{"compound": "LaScHf2O7", "space_group": "C2, No. 5", "system": "uniaxial [010] strain of +0.8%", "method": "GGA-PBEsol", "cell length a [Å]": 6.882, "b lattice parameter [Å]": 9.219, "c lattice constant [Å]": 5.451, "calculated density [g/cm^3]": 6.327, "average distance from each atom to its closest neighbor [Å]": 2.006, "shortest O nearest-neighbour distance [Å]": 1.953}
{"compound": "tin(IV) sulfide", "space_group": "Fd-3m, No. 227", "system": "+2.25% equibiaxial strain in (001), other strain components zero", "method": "GGA-PBE", "remark": "doubtful", "hole eff. mass (directional harmonic avg.) [m0]": 1.111}
{"compound": "SrPbHfTiO6", "space_group": "I-4, No. 82", "system": "(100) biaxial strain, ε = -1%", "method": "GGA-PBEsol", "remark": "doubtful", "hole eff. mass (directional harmonic avg.) [m0]": 1.265}
{"compound": "LaLu3O6", "space_group": "P3m1, No. 156", "method": "GGA-PBEsol", "average electron effective mass [m0]": 1.57}
{"compound": "InB5N6", "space_group": "P3m1", "method": "GGA-PBE", "density of electronic states g(E) within roughly 0.4 eV on either side of the Fermi level [states/eV per atom]": 0.144}
{"compound": "Ge", "space_group": "P43212", "method": "r²SCAN", "computed electronic band gap [eV]": 0.78}
{"compound": "Fe2CoNi", "space_group": "P4/mmm", "system": "-1% biaxial strain in the (001) plane", "method": "GGA-PBEsol", "density of electronic states g(E) within roughly 0.2 eV on either side of the Fermi level [states/eV per atom]": 1.217, "average vF [10⁵ m/s]": 2.342, "spin polarization around the Fermi energy [%]": -76.01, "highest spin magnetic moment among all atomic sites [μ_B]": 2.667, "E(ε) − E(0) [meV atom⁻¹]": 0.962, "mean biaxial stress (tension positive) [GPa]": -1.253}
{"compound": "CrMnNi2As2", "space_group": "P-62m, No. 189", "system": "(0001) biaxial strain, ε = +1.5%", "method": "PET-OMat-S (machine-learned potential)", "E(ε) − E(0) [meV atom⁻¹]": 2.221, "mean biaxial stress (tension positive) [GPa]": 1.607}
{"compound": "Pt4Se5Te3", "space_group": "P3m1, No. 156", "method": "r²SCAN", "remark": "doubtful: it includes the strain energy of another functional's geometry", "formation energy from the elements [eV/atom]": -0.40}
{"compound": "titanium aluminide", "space_group": "P4/nmm, No. 129", "system": "uniaxial [100] strain of -1.5%", "method": "MEAM (force field)", "lowest zone-center optical phonon frequency (negative if imaginary) [cm^-1]": 92.36}
{"compound": "C", "space_group": "Fd-3m", "method": "GGA-PBE", "volume [Å³/atom]": 5.7, "experimental value": "volume = 5.67 Å³/atom (313 K, diffraction)"}
{"compound": "perovskite-type rubidium niobate", "space_group": "Amm2, No. 38", "system": "(001) biaxial strain, ε = -1%", "method": "PET-MAD-S 1.6 (machine-learned potential)", "E(ε) − E(0) [meV atom⁻¹]": 2.426, "mean biaxial stress (tension positive) [GPa]": -2.843}
{"compound": "Fe9CoPd2", "space_group": "P4/mmm, No. 123", "method": "AM05", "density of electronic states g(E) within roughly 0.4 eV on either side of the Fermi level [states/eV per atom]": 0.806, "spin polarization around the Fermi energy [%]": -47.65, "highest spin magnetic moment among all atomic sites [μ_B]": 2.851}
{"compound": "ZrTiO4", "space_group": "Cmmm", "method": "rigid-ion Morse (force field)", "remark": "without LO-TO splitting", "highest-frequency Γ mode without LO–TO splitting [cm^-1]": 910, "experimental value": "ZrTiO4 (alloy, Pbcn): highest zone-centre phonon = 799 cm⁻¹ (Raman spectroscopy)"}
{"compound": "Ba2LaNbO6", "space_group": "C2/m, No. 12", "system": "(001) biaxial strain, ε = -1.2%", "method": "r²SCAN", "remark": "without LO-TO splitting", "highest-frequency Γ mode without LO–TO splitting [cm^-1]": 770}
{"compound": "nickel thiophosphate", "space_group": "C2/m, No. 12", "system": "uniaxial [100] strain of +3%", "method": "vdW-DF-cx", "remark": "not the ground state", "net magnetization [μB per atom]": 0.27}
{"compound": "ScZnInO4", "space_group": "R3m, No. 160", "system": "(0001) biaxial strain, ε = +3%", "method": "SevenNet-l3i5 (machine-learned potential)", "volume [Å³/atom]": 13.5}
{"compound": "MoWS4", "space_group": "P-6m2, No. 187", "method": "GGA-PBEsol", "remark": "doubtful: it includes the strain energy of another functional's geometry", "formation energy from the elements [eV/atom]": -0.95}
{"compound": "WMoS2Te2", "space_group": "P3m1, No. 156", "system": "(0001) biaxial strain, ε = -1%", "method": "PBE+D3(BJ)", "E(ε) − E(0) [meV atom⁻¹]": 3.058, "mean biaxial stress (tension positive) [GPa]": -2.330}
{"compound": "stannous bromide", "space_group": "Pnma, No. 62", "system": "-3.6% equibiaxial strain in (001), other strain components zero", "method": "rev-vdW-DF2", "computed minimum direct energy gap [eV]": 2.319, "experimental value": "unstrained SnBr2 (Pnma): band gap = 3.5 eV (single crystal, 300 K, optical absorption)"}
{"compound": "Cd2Mg3S3Se2", "space_group": "R3m, No. 160", "method": "PET-OMAD-S (machine-learned potential)", "formation energy from the elements [eV/atom]": -1.03}
{"compound": "Au8S", "space_group": "F-43m", "method": "DFT-LDA", "density of electronic states g(E) within roughly 0.2 eV on either side of the Fermi level [states/eV per atom]": 0.163}
{"compound": "ilmenite-type MnNiO3", "space_group": "R-3, No. 148", "system": "(0001) biaxial strain, ε = -0.8%", "method": "PBEsol+U", "net magnetization [μB per atom]": 0.20, "experimental value": "unstrained MnNiO3 (R-3): saturation moment per atom = 0.088 μB (298 K, room temperature, not ground state)"}
{"compound": "Pb2BiPS6", "space_group": "C2/m, No. 12", "method": "RPBE", "volume [Å³/atom]": 24.7}